Simulation summary

Calculations on Ir2RuWO8 (#65) (biaxial ε_∥ = -0.5%, (010) plane) with PET-OMat-S (machine-learned potential) yield a volume of 11 Å³ per atom.

With LDA, we obtain for PbSnBr4 (R-3m) a Voigt–Reuss–Hill shear modulus of 8.84 GPa, an E_Hill of 23.23 GPa, an elastic constant C11 of 36.30 GPa, an elastic constant C12 of 15.40 GPa and an elastic constant C13 of 15.61 GPa.

With PBE+U, we obtain for Mn2TiAg6F18 (#164) a maximum spin magnetic moment on a single atom of 3.280 Bohr magnetons.

Calculations on an isolated sheet of molybdenum diselenide (uniaxially strained in-plane by -1.2%, normal to a shortest lattice vector) with HSE03 yield an ionization potential (IP) of 5.6 eV.

Calculations on Ruddlesden–Popper TiLaLiO4 (biaxial ε_∥ = -1.5%, (001) plane) with PBE yield a unit-cell edge length a of 3.711 Å, a unit cell dimension c of 12.64 Å, a crystallographic density D_x of 4.916 g/cc, a nearest-neighbor distance averaged over all atoms of 2.037 Å, a shortest La–X distance (X in the first shell) of 2.394 Å and a largest La–ligand distance in the first coordination shell of 2.679 Å. In the lab, unstrained TiLaLiO4 (Ruddlesden-Popper type, P4/nmm) shows a = 3.772, c = 12.083 Å.

With PBE+D3(BJ), we obtain for Al2SeS (P-6m2) an average electron effective mass of 0.68 mₑ.

Calculations on monoclinic HfO2 (P21/c) (+3% uniaxial strain along [010]) with PBE yield a largest O–ligand distance in the first coordination shell of 2.285 Å and an average transverse strain of -1.146 %.

With PET-MAD-S 1.6 (machine-learned potential), we obtain for ZrGeO4 (Cmmm) a volume of 11 Å³ per atom. Measurements on ZrGeO4 (I41/a) find a volume of 10.41 Å³/atom (diffraction).

Calculations on SnSiGe2 (Pm) with PBE yield a volume of 26 Å³ per atom.

Calculations on CrLaBaO4 (#63) with r²SCAN yield a maximum spin magnetic moment on a single atom of 2.770 Bohr magnetons.

With LDA, we obtain for zincblende silicon carbide (uniaxially strained by -1% along [001]) (remark: doubtful: the result may have an error that comes from the set-up or the analysis) an average electron effective mass of 0.30 mₑ. In the lab, unstrained SiC (zincblende, F-43m) shows an electron mass of 0.31 m_e.

With PBE, we obtain for palladium ditelluride (#205) (remark: without LO-TO splitting) a highest optical phonon frequency at Γ of 149 cm-1.

With HSE06, we obtain for PbSnSb2 (R3m) (at 2 GPa) a theoretical bandgap of 0.0 eV.

Calculations on ordered Ge0.9Si0.1 (#119) (+2.25% shear deformation between [100] and [001]) with PBEsol yield a theoretical bandgap of 0.0 eV.

With PET-OMAD-S (machine-learned potential), we obtain for Zr2MoRu3Si3 (Amm2) (-0.75% biaxial strain in the (001) plane) a volume of 15 Å³ per atom.

Calculations on HfSiC2 (#115) with PBEsol yield a formation energy per atom of 0.0 eV atom⁻¹.